DFT (PBEsol) gives the (11-20) face of InAlO3 (R3c) (7.7 Å thick film) an electron affinity of 4.8 eV.
DFT (PBE) gives the (100) face of anatase HfO2 (4.0 Å thick film) an electron affinity of 2.8 eV. When HfO2 (phase not stated) is measured, the electron affinity is 2.5 eV.
PBE+D3 gives the (11-20) face of wurtzite SiC (slab thickness 6.2 Å, H-passivated) an electron affinity of 1.9 eV.
DFT-LDA predicts that the (100) face of KAuCl4 (I4/mcm) (7.1 Å thick film) has an electron affinity of 5.5 eV.
r2SCAN meta-GGA predicts that a freestanding sheet of gamma-InSe (3 monolayers) has an electron affinity of 4.6 eV. When InSe (layered, R3m) is measured, the electron affinity is 4.45 eV (few layers).
DFT-LDA predicts that a sheet of 3R-WS2 (R3m) (1 layer) has an electron affinity of 4.0 eV.
DFT-LDA predicts that the (11-20) face of CdPbSTe (R3m) (6.3 Å thick film) has an electron affinity of 3.4 eV.
DFT (PBEsol) predicts that a freestanding sheet of Sb2Se3 has an electron affinity of 4.8 eV.
DFT (PBEsol) predicts that the (11-20) face of BaAg2S2 (P-3m1) (8.8 Å thick film) has an electron affinity of 3.1 eV.
DFT-LDA predicts that a sheet of Sn5ZnO6 (Pm) (2 layers) (remark: doubtful) has an electron affinity of 3.4 eV.
r2SCAN meta-GGA gives the (110) face of LiSi2N3 (Cmc2_1) (13.7 Å thick film) an electron affinity of 1.6 eV.
DFT (PBE) gives the (11-20) surface of SnGeSeTe (R3m) (8.4 Å film) an electron affinity of 4.0 eV.
DFT (PBEsol) predicts that a freestanding sheet of H2P2ZrO6 (P-3m1) (1 layer thick) has an electron affinity of 2.4 eV.
r2SCAN+D3(BJ) gives a freestanding sheet of MgBr2 an electron affinity of 1.9 eV.
DFT (PBE) gives the (010) face of M-type LuTaO4 (C2/c) (16.3 Å thick film) an electron affinity of 3.5 eV.
HSE06@PBE gives the (001) face of β-TaNO (10.3 Å thick film) an electron affinity of 4.5 eV.
HSE06 hybrid DFT gives a sheet of ZrV2O6H2 an electron affinity of 4.5 eV.
HSE06@PBE predicts that the (010) surface of HfMoO5 (Cm) (3.8 Å film) has an electron affinity of 3.7 eV.
DFT (PBE) predicts that a freestanding sheet of WTe2 (R3m) (3 monolayers) (remark: doubtful) has an electron affinity of 3.8 eV.
DFT (PBE) predicts that the (100) face of ordered AlP0.6As0.4 (Imm2) (4.0 Å thick film) has an electron affinity of 3.7 eV.
DFT-LDA predicts that a sheet of PbCdI4 (P2/m) (1 layer) has an electron affinity of 4.2 eV.
DFT-LDA predicts that the (11-20) face of ordered Cd0.4Zn0.6S0.6Se0.4 (R3m) (5.9 Å thick film) has an electron affinity of 4.1 eV.
PBE+D3(BJ) gives a freestanding sheet of CuTe2Cl (P2_1/c) (2 monolayers) an electron affinity of 4.4 eV.
PBEsol+D3 gives the (11-20) surface of CsLuS2 (P63/mmc) (7.9 Å film) an electron affinity of 1.5 eV.